First-principles data

crystal  symmetry  case  observed  method  theoretical energy gap [eV]
S₃Sb₄Se₃  P2₁/m  +0.5% equibiaxial strain in (001)  S3Sb4Se3 (alloy, Pnma): band gap = 1.33 eV (nanostructure, optical absorption)  HSE06  1.4
HfO₆PbSr₂  Fm3̄m  -  -  PBE  2.3
C₂Ge₈SiSn  Cm  (010) biaxial strain, ε∥ = +1.6%, ε⊥ = 0  -  PBEsol  0.0
Ba₂BiO₆Ta  P4/mmm  cell parameters taken from Pb₂BiTaO₆  Ba2BiO6Ta (R-3): band gap = 3.2 eV (film, 40 nm, optical absorption)  PBE  0.0
Al₄Br₇  R3̄m  cell parameters taken from In₄Br₇  -  HSE06@PBE  3.1
O₄SiTi  C2  -  -  PBEsol  3.5
Ge₃PdPt₃Si  Pm  (010) biaxial strain, ε∥ = +1.6%, ε⊥ = 0  -  r2SCAN  0.0
GeSb2SeTe3  -  sheet  -  HSE06  0.4